Simulation summary

HSE06+D3(BJ) gives IBr3Cl4 (space group Pm) a bulk modulus of 8 GPa.
HSE06+D3(BJ) predicts that Ti3Sn2S5Se5 (space group P3m1) has a volume of 20.8 Å³/atom.
PET-OMat-S (machine-learned potential) gives ordered CdS0.25Se0.75 (space group Pm) (ε_biax = -1.6% in the (001) plane) an energy relative to the unstrained cell of 3.087 meV/atom and a mean in-plane stress, positive in tension of -1.081 GPa.
optB88-vdW gives Mg2Cd2Zn2Se5S (space group C2) (remark: doubtful: it includes the strain energy of another functional's geometry) an energy of mixing from MgCdZnS3 and MgCdZnSe3 in the Imm2 structure of -0.546 meV/atom.
PET-OMat-S (machine-learned potential) gives ordered Hg0.2Zn0.8Se0.6Te0.4 (space group Imm2) an energy of formation of -0.51 eV/atom.
r2SCAN+D3(BJ) predicts that HfGe5N8 (space group I-4) has a mean electronic relative permittivity of 5.642 and a long-wavelength refractive index (mean over directions) of 2.375.
As measured, TaIrSn (F-43m) has a smallest direct gap of 2.4 eV (powder, diffuse reflectance). AK13 gives half-Heusler TaIrSn a calculated smallest direct gap of 1.659 eV.
HSE predicts that Ca2MgPd2 (space group Immm) has a calculated band gap of 0.00 eV.
r²SCAN predicts that Ba4BiTe2I (space group I4/mmm) (remark: doubtful) has a mean electron mass of 0.35 m_e.
PBE0 predicts that CaMg5Se6 (space group C2/m) (under biaxial strain of +1% in the (100) plane, other dimensions fixed) has a calculated band gap of 3.63 eV.
HSE gives Ge5SnS5Te (space group P3m1) (remark: doubtful: it relaxed to a cell whose proportions differ from the given one's by over 8%; without LO-TO splitting) a top optical phonon of 371 cm-1.
r²SCAN predicts that CaLa2Se4 (space group Fd-3m) has an energy of formation of -2.23 eV/atom.
rigid-ion Morse (force field) gives CaGe4O9 (space group C2) (ε_biax = -0.5% in the (010) plane) an energy relative to the unstrained cell of 0.443 meV/atom and a mean in-plane stress, positive in tension of -1.095 GPa.
optPBE-vdW gives Ti4RuPd (space group P4/mmm) an energy of formation of -0.49 eV/atom.
GGA-PBEsol gives ScIrPdIn (space group I-4m2) a lowest optical phonon at the zone centre (negative if imaginary) of 111.9 cm⁻¹.
DFT-LDA gives CoFCl (space group P2_1/m) (remark: doubtful: it relaxed to a cell whose proportions differ from the given one's by over 8%; without LO-TO splitting) a top optical phonon of 393 cm-1.
HSE06+BSE predicts that KNa2YCl6 (space group R3) has a binding energy of the lowest direct exciton of 2.112 eV, an energy of the lowest bright exciton of 5.140 eV and a refractive index at 589 nm with excitons of 1.759.
r²SCAN predicts that ordered Ga0.5Al1.5NAs (space group Cmm2) has a density of states within about 0.4 eV of the Fermi level of 0.139 states/eV per atom.
r²SCAN predicts that TaRu3 (space group I4/mmm) has a density of states within about 0.2 eV of the Fermi level of 0.970 states/eV per atom, a mean Fermi velocity of 4.720 10⁵ m/s, a Drude plasma energy (mean over directions) of 6.927 eV, a Drude plasma energy (in the basal plane) of 6.896 eV, a Drude plasma energy (along c) of 6.989 eV and a resistivity times mean free path, ρλ (mean over directions) of 5.880 10⁻¹⁶ Ω m².
r2SCAN+rVV10 predicts that ordered Hf0.5Zr0.5Se1.5Te0.5 (space group P3m1) has a lowest optical phonon at the zone centre (negative if imaginary) of 22.70 cm⁻¹.
DFT-LDA gives KZn2BSe3Cl2 (space group R32) a mean electron mass of 1.21 m_e.
mBEEF predicts that TiMo3Se2Te6 (space group P3m1) (-1% uniaxial deformation along [1-100]) has a density of states within about 0.4 eV of the Fermi level of 0.251 states/eV per atom.
PET-OMAD-S (machine-learned potential) gives Hf2SnSb3 (space group P-4m2) (+2.25% biaxial strain in the (100) plane, other dimensions held) (remark: without LO-TO splitting) a top optical phonon of 183 cm-1.
PBEsol+SOC predicts that B4PAsSb2 (space group Pmm2) (under 3 GPa pressure) (remark: doubtful: the gap is so narrow that the bands may be crossed or inverted) has a calculated smallest direct gap of 0.103 eV.
PET-OMAD-S (machine-learned potential) predicts that ordered Mg0.2Hg0.4Cd0.4S (space group Imm2) (remark: without LO-TO splitting) has a top optical phonon of 348 cm-1.
HSE predicts that Sc2BN3 (space group C2/m) has a calculated band gap of 0.00 eV.
GGA-PBEsol predicts that BaRa2PbF8 (space group P4/mmm) has an energy of formation of -3.44 eV/atom.
r²SCAN predicts that ordered Hg0.2Zn0.8Te (space group I-4m2) (+3.6% shear, axes [100] and [001]) has a lowest optical phonon at the zone centre (negative if imaginary) of 23.87 cm⁻¹.
HSE06+D3 gives Al2TeS4 (space group C2/m) a mean distance from the Al site to its 4 nearest neighbours of 2.278 Å.
GGA-PBEsol gives LaSc3S4 (space group Pm-3m) (ε_biax = +0.75% in the (001) plane) a density of states within about 0.2 eV of the Fermi level of 0.567 states/eV per atom, an energy relative to the unstrained cell of 1.776 meV/atom and a mean in-plane stress, positive in tension of 1.881 GPa.
Measurements on Sr2CuO3 (Immm) find a volume of 14.54 Å³/atom (diffraction). r²SCAN predicts that distrontium cuprate (space group Immm) has a volume of 14.5 Å³/atom.
r²SCAN predicts that ZrV2N3 (space group P4/mmm) (constrained to the ZrTi2N3 lattice) has a mean distance to the nearest neighbour of 2.104 Å and a mean distance from the V site to its 6 nearest neighbours of 2.177 Å.